Task: estimate the r2SCAN+rVV10 shifted to the HSE06 gap result for C16H11N3 [P-1].
Answer: refractive index at 589 nm at 26° to the c axis 1.64, n (λ = 589 nm, E at 32° to a) 1.99 and real part of the refractive index at 589 nm with the electric field 28° off the b axis 2.14

Q: What does r2SCAN shifted to the HSE06 gap give for NaGd(SO4)2·H2O [P3221]?
A: The refractive index for 589 nm light polarised normal to the c axis is 1.56 and the index of refraction along c at a wavelength of 589 nm is 1.59.

Q: What does r2SCAN+U shifted to the HSE06 gap give for Ba3MnO8Ti2 [P-3m1]?
A: The refractive index for 589 nm light polarised normal to the c axis is 1.97 and the index of refraction along c at a wavelength of 589 nm is 2.06.

Q: What does r2SCAN shifted to the HSE06 gap + spin-orbit coupling give for antimony trifluoride [P4/nmm]?
A: The refractive index for 589 nm light polarised normal to the c axis is 1.67 and the index of refraction along c at a wavelength of 589 nm is 1.51.
Experimentally, SbF3 (Ama2) has a refractive index of 1.62 (at 589 nm, middle principal value) and a refractive index of 1.587 (powder, at 589 nm, least principal value, grain immersion in white light).

Task: estimate the r2SCAN shifted to the HSE06 gap result for AgLaO8Se2 [P-3m1].
Answer: refractive index for 589 nm light polarised normal to the c axis 1.73 and index of refraction along c at a wavelength of 589 nm 1.79

Q: What does r2SCAN shifted to the HSE06 gap give for Cu3K2P2Rb [R-3m]?
A: The refractive index for 589 nm light polarised normal to the c axis is 3.44 and the index of refraction along c at a wavelength of 589 nm is 2.70.

Task: estimate the r2SCAN+rVV10 shifted to the HSE06 gap result for C14H8CdN4O4 [P21/c].
Answer: n (λ = 589 nm, E at 38° to a) 1.68, refractive index at 589 nm at 28° to the c axis 1.94 and refractive index along the b axis at 589 nm 1.97

Q: What does r2SCAN+rVV10 shifted to the HSE06 gap give for C18H34CoN4O14 [P-1]?
A: The n (λ = 589 nm, E at 18° to a) is 1.47, the refractive index at 589 nm at 16° to the c axis is 1.63 and the real part of the refractive index at 589 nm with the electric field 11° off the b axis is 1.73.

Task: estimate the r2SCAN+rVV10 shifted to the HSE06 gap result for C14H14AgN5O2 [P2/c].
Answer: n (λ = 589 nm, E at 45° to a) 1.62, refractive index along the b axis at 589 nm 1.90 and refractive index at 589 nm at 34° to the c axis 2.34

Q: What does r2SCAN shifted to the HSE06 gap give for LaO6PaSr2 [P21/c]?
A: The 589 nm index of refraction with vibration direction nearly normal to (001) is 1.91, the refractive index along the b axis at 589 nm is 1.93 and the n (λ = 589 nm, E at 5° to a) is 1.94.

Q: What does r2SCAN shifted to the HSE06 gap give for BaN3W [P1]?
A: The refractive index at 589 nm at 22° to the c axis is 2.70, the real part of the refractive index at 589 nm with the electric field 20° off the b axis is 2.85 and the n (λ = 589 nm, E at 13° to a) is 3.27.

Q: What does r2SCAN+rVV10 shifted to the HSE06 gap give for C8H8Ag2CoN6O11 [P-1]?
A: The n (λ = 589 nm, E at 25° to a) is 1.70, the real part of the refractive index at 589 nm with the electric field 41° off the b axis is 1.75 and the real part of the refractive index at 589 nm with the electric field 53° off the b axis is 1.92.

Q: What does r2SCAN shifted to the HSE06 gap give for Ag2CaP2Sr [P-3m1]?
A: The refractive index for 589 nm light polarised normal to the c axis is 4.02 and the index of refraction along c at a wavelength of 589 nm is 3.64.

Q: What does r2SCAN shifted to the HSE06 gap + spin-orbit coupling give for I6PoRb2 [I4/m]?
A: The refractive index for 589 nm light polarised normal to the c axis is 3.47 and the index of refraction along c at a wavelength of 589 nm is 3.49.

Task: estimate the r2SCAN+U shifted to the HSE06 gap result for nickel carbonate [Pnma].
Answer: a-axis refractive index at 589 nm 1.71, refractive index along the b axis at 589 nm 1.90 and index of refraction along c at a wavelength of 589 nm 1.86
When NiCO3 (R-3c) is measured, the refractive index is 1.913 (powder, at 589 nm, in the basal plane, grain immersion in white light) and the refractive index is 1.696 (powder, at 589 nm, along c, grain immersion in white light).

Q: What does r2SCAN+rVV10 shifted to the HSE06 gap give for Ba4AsCl5 [Immm]?
A: The a-axis refractive index at 589 nm is 2.25, the refractive index along the b axis at 589 nm is 2.05 and the index of refraction along c at a wavelength of 589 nm is 2.08.

Q: What does r2SCAN+U shifted to the HSE06 gap give for Sr9Ni7O21 [P1]?
A: The n (λ = 589 nm, E at 11° to a) is 2.34, the real part of the refractive index at 589 nm with the electric field 19° off the b axis is 2.36 and the refractive index n for 589 nm light polarised normal to (001) is 2.59.

Task: estimate the r2SCAN+U shifted to the HSE06 gap result for F8Na2SrW [Pmmm].
Answer: a-axis refractive index at 589 nm 1.58, refractive index along the b axis at 589 nm 1.55 and index of refraction along c at a wavelength of 589 nm 1.56

Q: What does r2SCAN shifted to the HSE06 gap + spin-orbit coupling give for B2BiF10H [P21/m]?
A: The n (λ = 589 nm, E at 12° to a) is 1.52, the refractive index along the b axis at 589 nm is 1.53 and the refractive index at 589 nm at 34° to the c axis is 1.53.

Q: What does r2SCAN shifted to the HSE06 gap give for Na14Zn2S9 [P-3]?
A: The refractive index for 589 nm light polarised normal to the c axis is 1.95 and the index of refraction along c at a wavelength of 589 nm is 1.94.

Q: What does r2SCAN shifted to the HSE06 gap give for UFeH6 [C2/m]?
A: The n (λ = 589 nm, E at 53° to a) is 2.96, the refractive index along the b axis at 589 nm is 3.01 and the refractive index at 589 nm at 36° to the c axis is 3.13.

Q: What does r2SCAN shifted to the HSE06 gap give for Ag2BaF8 [I422]?
A: The refractive index for 589 nm light polarised normal to the c axis is 1.62 and the index of refraction along c at a wavelength of 589 nm is 1.78.

Task: estimate the r2SCAN+rVV10 shifted to the HSE06 gap result for MnThTe3 [Cmcm].
Answer: a-axis refractive index at 589 nm 4.41, refractive index along the b axis at 589 nm 4.40 and index of refraction along c at a wavelength of 589 nm 4.45

Task: estimate the r2SCAN+rVV10 shifted to the HSE06 gap result for C8H10Br2N6O2Zn [P-1].
Answer: refractive index at 589 nm at 24° to the c axis 1.71, real part of the refractive index at 589 nm with the electric field 16° off the b axis 1.82 and n (λ = 589 nm, E at 10° to a) 1.97